Calculated properties

* ordered WTe₀.₇₅S₁.₂₅, two-dimensional crystal, both in-plane lattice constants changed by +1.5%: DFT (PBE) N(E) within ~0.2 eV of E_F 0.180 states/eV per atom, strain energy 6.030 meV/atom, avg. in-plane σ_2D (tension > 0) 1.944 N/m
* Ta₂Al₃ (P4/m), fixed Ta₂Ga₃ cell: DFT (r2SCAN) N(E) within ~0.2 eV of E_F 0.391 states/eV per atom
* Hf₄Ta (P3̄m1), at 0.5 GPa: DFT (r2SCAN) N(E) within ~0.2 eV of E_F 0.960 states/eV per atom
* SnReSSe₃ (P3m1), -3% (0001) biaxial strain, out-of-plane dimension fixed: PBE+D3(BJ) N(E) within ~0.2 eV of E_F 0.661 states/eV per atom, strain energy 19.78 meV/atom, average in-plane stress (tensile positive) -4.715 GPa
* VSSe (P6̄m2), -1% (0001) biaxial strain: LDA (VWN) N(E) within ~0.2 eV of E_F 1.008 states/eV per atom, maximum atom-resolved spin moment 0.001 Bohr magnetons
* L12 LuAl₃, +2% (001) biaxial strain: DFT (PBEsol) N(E) within ~0.2 eV of E_F 0.359 states/eV per atom, strain energy 7.567 meV/atom, average in-plane stress (tensile positive) 3.428 GPa
* half-Heusler NiMnSb: DFT (PBEsol) N(E) within ~0.2 eV of E_F 0.242 states/eV per atom, Fermi-surface average of v_F 8.143 10⁵ m/s, spin polarization near E_F 93.48 %, maximum atom-resolved spin moment 3.614 Bohr magnetons, orientationally averaged unscreened plasma frequency 5.203 eV, ρ × λ (directional average) 15.44 10⁻¹⁶ Ω m²; vs experimental value: ordered moment 3.85 μB (for Mn, XMCD sum rules); NiMnSb (F-43m): plasma energy 4.46 eV (film, 300 K, IR reflectance)
* Y₂CuO₄ (I4/mmm), fixed Gd₂CuO₄ cell: revTPSS (remark: doubtful) N(E) within ~0.2 eV of E_F 0.098 states/eV per atom